DFT results

Task: estimate the rVV10 result for C10H6Ga2F4N4 (space group C2/m, monoclinic).
Answer: volume per atom 11.8 Å3/atom

Task: estimate the PET-OMat-S (machine-learned potential) result for NiCoAl3 (space group P3m1, trigonal).
Answer: volume per atom 13.7 Å3/atom

Q: What does DFT (PBEsol) give for V4TiC5 (space group R-3m)?
A: The volume per atom is 8.9 Å3/atom.

Q: What does r2SCAN meta-GGA give for β-brass (ZnCu) (space group Pm-3m, cubic) (under biaxial strain of +1.5% in the (111) plane)?
A: The volume per atom is 12.8 Å3/atom.
Experimentally, unstrained ZnCu (Pm-3m) has a volume of 12.77 Å³/atom (diffraction).

Q: What does AM05 give for Zn2RbI5 (space group C2, monoclinic)?
A: The volume per atom is 44.4 Å3/atom.

Task: estimate the WC result for SnC2N4 (space group Pn-3m, cubic).
Answer: volume per atom 28.8 Å3/atom

Q: What does DFT (PBEsol) give for TiO (titanium monoxide) (space group F-43m, cubic)?
A: The volume per atom is 12.1 Å3/atom.
Experimentally, TiO (Fm-3m) has a volume of 9.89 Å³/atom (diffraction).

Task: estimate the HSE06 hybrid DFT result for Al2In3BP6 (space group P3m1, trigonal).
Answer: volume per atom 21.5 Å3/atom

Task: estimate the DFT-LDA result for C10Br8N2 (space group P21/c, monoclinic).
Answer: volume per atom 19.2 Å3/atom

Q: What does PET-OMat-S (machine-learned potential) give for LaYMgAl (space group P4mm)?
A: The volume per atom is 27.3 Å3/atom.

Task: estimate the r2SCAN meta-GGA result for Co5Ir2Pt3 (space group P3m1, trigonal) (under biaxial strain of +0.75% in the (0001) plane).
Answer: volume per atom 13.3 Å3/atom

Task: estimate the DFT (PBEsol) result for Ru2TaVO8 (space group Imm2) (+1.2% biaxial strain in the (010) plane).
Answer: volume per atom 10.6 Å3/atom

Q: What does SevenNet-l3i5 (machine-learned potential) give for NbYSe4 (space group I41/a, tetragonal)?
A: The volume per atom is 26.5 Å3/atom.

Q: What does MACE-MPA-0 (machine-learned potential) give for Nb3ZrSi2 (space group Fmm2, orthorhombic)?
A: The volume per atom is 17.1 Å3/atom.

Task: estimate the DFT (PBEsol) result for AlIn6Sb7 (space group R3m, rhombohedral) (+0.75% uniaxial strain parallel to [1-100]).
Answer: volume per atom 34.0 Å3/atom

Task: estimate the r2SCAN meta-GGA result for MoIr3 (space group Cmcm).
Answer: volume per atom 14.4 Å3/atom
Experimentally, MoIr3 (P63/mmc) has a volume of 14.29 Å³/atom (diffraction).